{"compound": "thallium tin chloride Tl2SnCl6", "space_group": "No. 225", "experimental value": "volume 27.53 Å³/atom (diffraction)", "method": "WC", "V/N [Å^3/atom]": 27}